With DFT-PBEsol, we obtain for Ta2Ti4CN2 in C2 a volume per atom of 12.5 Å^3/atom.

With DFT-PBEsol, we obtain for Ag3 Sc2 in I4/mmm, tetragonal (at p = 2.5 GPa) a volume per atom of 18.1 Å^3/atom.

With DFT (r2SCAN), we obtain for Mg4LaAl3 in P4/mmm a volume per atom of 24.1 Å^3/atom.

Calculations on Lu2Ni2Al in Immm with hybrid DFT (HSE06) yield a volume per atom of 17.8 Å^3/atom.

With GFN1-xTB (tight binding), we obtain for SiGe in P3m1 (at 6 GPa) a volume per atom of 21.7 Å^3/atom.

Calculations on NbRh in P2/m (at 9 GPa) with hybrid DFT (HSE06) yield a volume per atom of 14.9 Å^3/atom. Experimentally, NbRh (P4/mmm) at ambient pressure has a volume of 15.38 Å³/atom (diffraction).

Calculations on Mg2 Pb2 S1 Se3 in P3m1, trigonal with hybrid DFT (HSE06) yield a volume per atom of 31.3 Å^3/atom.

Calculations on Ca2 Ir1 La1 Sr1 in P4/mmm, tetragonal with DFT (r2SCAN) yield a volume per atom of 37.0 Å^3/atom.

With PET-OMAD-S (machine-learned potential), we obtain for N2 Zn2 Zr1 in P3̄m1, trigonal a volume per atom of 12.3 Å^3/atom.

With DFT (r2SCAN), we obtain for Fe in Fm-3m (at 2.5 GPa) (remark: doubtful) a volume per atom of 9.9 Å^3/atom. As measured, Fe (Fm-3m) at ambient pressure has a volume of 11.58 Å³/atom (diffraction).

With PET-MAD-S 1.6 (machine-learned potential), we obtain for Cd3 S2 Se2 Sn1 in R3m, rhombohedral a volume per atom of 22.5 Å^3/atom.

With DFT-PBEsol, we obtain for Al1 Ga1 Mg1 Se2 Te2 in C2, monoclinic a volume per atom of 28.2 Å^3/atom.

With DFT (r2SCAN), we obtain for orthorhombic NiGe in Pnma (+1% uniaxial strain along [001]) a volume per atom of 13.3 Å^3/atom. As measured, unstrained NiGe (Pnma) has a volume of 13.40 Å³/atom (diffraction).

Calculations on B2 Ga1 S1 Ti4 in P6̄m2, hexagonal with DFT (r2SCAN) yield a volume per atom of 14.0 Å^3/atom.

Calculations on MgScCu2 in P63/mmc with SG4 yield a volume per atom of 16.4 Å^3/atom.

With rev-vdW-DF2, we obtain for hexagonal Pd2Ge in P-62m a volume per atom of 15.1 Å^3/atom.